DFT results

trigonal RePdAs (space group P31m) by PBE → volume 15.7 Å³ per atom
NaI (space group Fm-3m), at 1 GPa by r2SCAN → volume 31.9 Å³ per atom [experiment: NaI (Fm-3m) at ambient pressure: volume = 33.90 Å³/atom (diffraction)]